We ran DFT-r2SCAN on δ′-NbN and found that its elastic Debye temperature is 758.1 K. In the lab, NbN (hexagonal epsilon-NbN, P63/mmc) shows a Debye temperature of 738 K (ceramic, 300 K, from elastic constants, ultrasonic interferometry).
We ran DFT-PBEsol on Mg$_2$AuAg [P4/mmm, tetragonal] and found that its phonon-limited resistivity at 300 K is 5.0 μΩ cm.
We ran DFT-PBEsol on BaTa$_2$S$_6$ [P-31m, trigonal] (remark: doubtful) and found that its mean electron mass is 0.51 m_e.
We ran rVV10 on Ta2CdCl6 [C2/m] and found that its mean distance from the Ta site to its 6 nearest neighbours is 2.521 Å.